Calculated properties

PBE0@PBE predicts that the (010) surface plane of indium gallium aluminum arsenide (InGaAlAs3) (space group Imm2) (film thickness 8.3 Å) has a calculated direct band gap of 2.392 eV.
LDA gives an ultrathin sheet of vanadium(III) chloride (space group R-3) (1L) a calculated band gap E_g of 0.00 eV. Experimentally, VCl3 (R-3) has a band gap of 2.08 eV (film, 1 layer, 4.3 K, scanning tunnelling spectroscopy).
HSE06@PBE gives the (100) surface of Ga4AlP5 (space group Imm2) (3.9 Å film) a calculated band gap E_g of 2.75 eV.
PBE predicts that a (11-20)-oriented ordered Ga0.5Al0.5BN2 surface (space group P3m1) (film thickness 7.2 Å) has an ionization potential (IP) of 5.07 eV.
LDA gives a (001)-oriented intermetallic GaAl2 surface (space group I4/mmm) (film thickness 17.6 Å) (remark: doubtful: it includes the strain energy of another functional's geometry) a specific surface energy of 1.12 J/m2.
HSE06@PBE predicts that a neutral hafnium-on-zirconium antisite defect (site 2 of 2) in ordered Hf0.25Zr0.75O2 (space group I-42m) (24-site supercell) has a calculated largest energy gap near the Fermi level of 6.222 eV and a calculated E_LUMO − E_HOMO of 6.222 eV.
SCAN gives an ultrathin sheet of ReVS3Te (space group Pmn21) (2 monolayers) (remark: doubtful) a workfunction of 3.83 eV.
LDA predicts that selenium substituting for carbon in Nb4CN3 (space group Cmm2) (1/4 substitution) has a unit-cell parameter a of 5.750 angstrom, a b lattice parameter of 5.940 angstrom, a c-axis lattice parameter of 5.147 angstrom, a ⟨d⟩ from the doped site to its 6 NNs of 2.385 angstrom and a ΔV/V (per-atom volumes) of 3.635 %.
PET-MAD-S 1.6 (machine-learned potential) predicts that aluminum indium fluoride (Al2InF9) (space group P-3m1) has a V/N of 13.5 Å3/atom.
PBEsol gives ordered Ba0.5Sr0.5Hf0.5Ti0.5O3 (space group Pmmm) a Debye temperature derived from elastic moduli of 546.3 K.
PBEsol gives palladium indium arsenide (Pd2InAs) (space group Pmn21) a mean density of states in a window of roughly ±0.2 eV centred on E_F of 0.276 states/eV per atom.
LDA gives vanadium substituting for titanium (next to 4 C and 2 N) in Ti4C3N (space group Pm-3m) (1/16 substitution) (remark: doubtful: it includes the strain energy of another functional's geometry) a substitution energy of 1.19 eV.
PBE gives cobalt nickel silicide (CoNi2Si6) (space group Immm) a mean density of states in a window of roughly ±0.4 eV centred on E_F of 0.189 states/eV per atom.
PBEsol predicts that the (11-20) surface of SiSn (space group P63mc) (8.5 Å film, hydrogen-capped) has a calculated direct band gap of 1.696 eV.
PBE gives germanium substituting for indium in a sheet of ordered In0.25Ga0.75Se (1/4 substitution) (remark: doubtful) a substitution energy of 1.19 eV.
HSE06@PBE gives a (0001)-oriented corundum-type indium oxide surface (space group R-3c) (film thickness 9.7 Å) a calculated band gap E_g of 2.80 eV. Experimentally, bulk In2O3 (corundum type, R-3c) has a band gap of 3.0 eV (approximate).
HSE06@PBE gives Mo2SBr2 (space group Cmcm) a calculated largest energy gap near the Fermi level of 1.836 eV and a calculated E_LUMO − E_HOMO of 1.836 eV. In the lab, it shows a band gap of 1.64 eV (292 K, scanning tunnelling spectroscopy).
PBE gives strontium substituting for potassium in potassium sodium selenide (KNaSe) (space group F-43m) (dopant: Sr, 25%) a unit-cell parameter a of 7.443 angstrom, a ⟨d⟩ from the doped site to its 4 NNs of 3.013 angstrom and a ΔV/V (per-atom volumes) of 3.325 %.
PET-OMat-S (machine-learned potential) gives intermetallic MgY2NiAg (space group Cmmm) a V/N of 22.5 Å3/atom.
TPSS gives Al substituting for Si (site 2 of 5) in Si5C3Ge2 (space group Cm) (1 in 15) a mean density of states in a window of roughly ±0.4 eV centred on E_F of 0.179 states/eV per atom.
PET-OMat-S (machine-learned potential) predicts that phosphorus substituting for selenium (next to 3 Nb) in NbWSe2Te2 (space group P3m1) (1/8 substitution) (remark: doubtful: it includes the strain energy of another functional's geometry) has a substitution energy of 1.20 eV.
HSEsol gives an ultrathin sheet of gallium selenide (biaxial strain ε_∥ = -1%) a calculated largest energy gap near the Fermi level of 3.206 eV and a calculated E_LUMO − E_HOMO of 3.206 eV.
vdW-DF-cx gives the (100) surface plane of cobalt zirconium silicide (Co2ZrSi2) (space group I4/mmm) (film thickness 7.4 Å) a workfunction of 4.34 eV.
PBE+D3(BJ) gives a sheet of monoclinic GaTe (space group C2/m) (2 layers) an electron affinity χ of 3.67 eV.
PBEsol gives the (11-20) surface of CuInSTe (space group R3m) (6.3 Å film) a specific surface energy of 0.37 J/m2.
PBE gives TaNiAl2 (space group I-4m2) a heat of formation of -0.22 eV/atom.
r2SCAN+D3(BJ) predicts that an ultrathin sheet of gallium(II) sulfide (space group R-3m) (1L) has a cleavage energy of 0.27 J/m2.
PBE predicts that a (10-10)-cut slab of nickel (film thickness ~9 Å) has a mean density of states in a window of roughly ±0.2 eV centred on E_F of 1.891 states/eV per atom, a spin polarisation near the Fermi level of -81.16 % and a highest spin moment of any atom of 0.702 μ_B.
PBE gives an ultrathin sheet of ScSbSeTe2 (remark: doubtful) an electron affinity χ of 4.82 eV.
r2SCAN+D3(BJ)-ATM predicts that a neutral sulfur-site vacancy (next to 4 Cd) in ordered Cd0.5Zn0.5S0.75Se0.25 (space group P3m1) (32-atom simulation cell, with respect to the elemental phases) (remark: doubtful: it includes the strain energy of another functional's geometry) has an energy of formation of 3.19 eV.
PBE predicts that the (010) surface of HfZrC2 (space group Pmmn) (9.3 Å film) has a workfunction of 4.00 eV.
HSE06 gives cobalt substituting for lithium in potassium lithium telluride (KLiTe) (space group P4/nmm) (doped with 12.5% cobalt and biaxially strained by +1.5% in the (001) plane) a calculated E_LUMO − E_HOMO of 1.170 eV, a net magnetic moment of the simulation cell (spin only) of 2 μ_B and a highest spin moment of any atom of 1.913 μ_B.